{"compound": "TiMoCo", "space_group": "Ima2", "system": "+2.4% biaxial strain in the (100) plane", "method": "PBEsol", "density of states within about 0.2 eV of the Fermi energy [states/eV per atom]": 1.088, "ΔE vs. the undeformed cell [meV atom⁻¹]": 17.47, "average in-plane stress (tensile positive) [GPa]": 8.123}
{"compound": "Ni₆CoMn", "space_group": "#123", "system": "ε_biax = +0.8% in the (001) plane", "method": "LDA", "density of states within about 0.2 eV of the Fermi energy [states/eV per atom]": 1.285, "degree of spin polarisation around EF [%]": -55.72, "largest on-site spin moment [μB]": 3.184}
{"compound": "ReMoS₄", "space_group": "#8", "system": "+2.4% uniaxial strain parallel to [010]", "method": "PBEsol", "density of states within about 0.2 eV of the Fermi energy [states/eV per atom]": 0.505}
{"compound": "ZnPbSSe", "space_group": "#187", "method": "rev-vdW-DF2", "remark": "doubtful", "density of states within about 0.2 eV of the Fermi energy [states/eV per atom]": 0.306}
{"compound": "Al₂CuAg", "space_group": "#99", "system": "+3% uniaxial strain parallel to [100]", "method": "LDA", "density of states within about 0.2 eV of the Fermi energy [states/eV per atom]": 0.369}
{"compound": "ReWS₄", "system": "two-dimensional crystal", "method": "r2SCAN", "density of states within about 0.2 eV of the Fermi energy [states/eV per atom]": 0.430}
{"compound": "Ag₅Ge₂", "space_group": "#166", "system": "ε_biax = +0.5% in the (10-10) plane", "method": "PBEsol", "density of states within about 0.2 eV of the Fermi energy [states/eV per atom]": 0.317, "ΔE vs. the undeformed cell [meV atom⁻¹]": 0.181, "average in-plane stress (tensile positive) [GPa]": 0.365}
{"compound": "Zn₃AsSb", "space_group": "#221", "method": "PBE", "remark": "doubtful", "density of states within about 0.2 eV of the Fermi energy [states/eV per atom]": 0.906}
{"compound": "Ti₂Sr₂Sb₂OF₂", "space_group": "#139", "system": "ε_biax = +0.5% in the (001) plane", "method": "rev-vdW-DF2+U", "density of states within about 0.2 eV of the Fermi energy [states/eV per atom]": 0.383}
{"compound": "TlY₂P₃", "space_group": "#187", "system": "at the lattice parameters of Y₂InP₃", "method": "WC", "density of states within about 0.2 eV of the Fermi energy [states/eV per atom]": 0.272}
{"compound": "MoTiCN", "space_group": "#160", "method": "PW91", "density of states within about 0.2 eV of the Fermi energy [states/eV per atom]": 0.401, "⟨vF⟩ [10⁵ m/s]": 5.116}
{"compound": "Ag₂TiLi", "space_group": "#225", "system": "at the lattice parameters of LiTiPt₂", "method": "PBE", "density of states within about 0.2 eV of the Fermi energy [states/eV per atom]": 0.871, "⟨vF⟩ [10⁵ m/s]": 3.158}
{"compound": "HfMoN2", "space_group": "P-3m1", "system": "+2.25% uniaxial strain along [1-100]", "method": "optB88-vdW", "density of states within about 0.2 eV of the Fermi energy [states/eV per atom]": 0.357}
{"compound": "Al₂Nb₃ZrC₂", "space_group": "#156", "method": "SCAN", "density of states within about 0.2 eV of the Fermi energy [states/eV per atom]": 0.371}
{"compound": "SnIn₃Cu₄", "space_group": "#25", "system": "-2% uniaxial strain parallel to [100]", "method": "PBEsol", "density of states within about 0.2 eV of the Fermi energy [states/eV per atom]": 0.297, "ΔE vs. the undeformed cell [meV atom⁻¹]": 1.370, "uniaxial stress (tension positive) [GPa]": -1.142}
{"compound": "briartite (FeCu₂GeS₄)", "method": "PBEsol", "remark": "not the ground state", "density of states within about 0.2 eV of the Fermi energy [states/eV per atom]": 0.316, "degree of spin polarisation around EF [%]": -63.55, "largest on-site spin moment [μB]": 3.100, "measured": "ordered moment 3.5 μB (for Fe, give or take 0.3, at 4.2 K, by neutron diffraction, on a powder)"}
{"compound": "GeSn5", "space_group": "P3m1", "system": "-4.5% uniaxial strain along [0001], other dimensions held", "method": "PBEsol", "density of states within about 0.2 eV of the Fermi energy [states/eV per atom]": 0.094, "ΔE vs. the undeformed cell [meV atom⁻¹]": 19.08, "uniaxial stress (tension positive) [GPa]": -4.046}
{"compound": "manganese distannide (MnSn₂)", "space_group": "#140", "method": "PBE", "density of states within about 0.2 eV of the Fermi energy [states/eV per atom]": 0.521, "degree of spin polarisation around EF [%]": -32.72, "largest on-site spin moment [μB]": 2.267, "measured": "ordered moment 2.33 μB (for Mn, neutron diffraction)"}
{"compound": "W3Mo3B2P2", "space_group": "Amm2", "system": "+1% biaxial strain in the (001) plane", "method": "PBE", "density of states within about 0.2 eV of the Fermi energy [states/eV per atom]": 0.549, "ΔE vs. the undeformed cell [meV atom⁻¹]": 3.292, "average in-plane stress (tensile positive) [GPa]": 4.037}
{"compound": "WSnS3Se", "system": "sheet", "method": "PBEsol", "density of states within about 0.2 eV of the Fermi energy [states/eV per atom]": 0.327}
{"compound": "Pb₄AuPd", "space_group": "#97", "system": "ε_biax = -1.2% in the (001) plane", "method": "PBE", "density of states within about 0.2 eV of the Fermi energy [states/eV per atom]": 0.450, "average in-plane stress (tensile positive) [GPa]": -0.836}
{"compound": "ordered Zr₀.₂Ti₀.₈N", "space_group": "#166", "system": "+1% uniaxial strain parallel to [0001]", "method": "PBEsol", "density of states within about 0.2 eV of the Fermi energy [states/eV per atom]": 0.409, "ΔE vs. the undeformed cell [meV atom⁻¹]": 1.136, "uniaxial stress (tension positive) [GPa]": 3.845}
{"compound": "1T-titanium(IV) selenide", "system": "pressurized to 2 GPa", "method": "PBE", "density of states within about 0.2 eV of the Fermi energy [states/eV per atom]": 0.307, "⟨vF⟩ [10⁵ m/s]": 3.927, "H − H(P42/nmc) [meV atom⁻¹]": -350.8}
{"compound": "NiRhRu", "space_group": "#107", "method": "LDA", "density of states within about 0.2 eV of the Fermi energy [states/eV per atom]": 1.345, "⟨vF⟩ [10⁵ m/s]": 3.464}